When SbB3P4 [No. 160] (at 3 GPa) is calculated with PBE, the average volume per atom is 14 A^3/atom.
When CaInCo2Al8 [No. 65] is calculated with PBE, the average volume per atom is 18 A^3/atom.
When ordered MgS0.75Te0.25 [No. 6] is calculated with r2SCAN, the average volume per atom is 25 A^3/atom.
When TiSiO4 [No. 3] is calculated with MACE-MPA-0 (machine-learned potential), the average volume per atom is 16 A^3/atom.
In the lab, unstrained LaAlO3 (R-3c) shows a volume of 10.85 Å³/atom (diffraction). We ran MACE-MPA-0 (machine-learned potential) on rhombohedral LaAlO3 [R-3c] (+2.25% uniaxial strain along [11-20]) and found that its average volume per atom is 11 A^3/atom.
We ran PBEsol on Mg4SnGeSi2O12 [P1] (+2% biaxial strain in the (100) plane) and found that its average volume per atom is 12 A^3/atom.
We ran PBE on TlGaBi2 [P4/mmm] and found that its average volume per atom is 30 A^3/atom.
We ran r2SCAN on TaNbO5 [No. 107] and found that its average volume per atom is 19 A^3/atom.
When InCu3O2 [No. 3] (-1.2% uniaxial strain along [100]) is calculated with PET-MAD-S 1.6 (machine-learned potential), the average volume per atom is 15 A^3/atom.
In the lab, unstrained Si2N2O (Cmc21) shows a volume of 11.81 Å³/atom (diffraction). We ran PBE on sinoite (Si2N2O) (-3% biaxial strain in the (010) plane) and found that its average volume per atom is 12 A^3/atom.
When ZrMoS3Te [No. 156] is calculated with PBE+D3(BJ), the average volume per atom is 20 A^3/atom.
We ran PBEsol on MoTi2Al6 [No. 21] and found that its average volume per atom is 16 A^3/atom.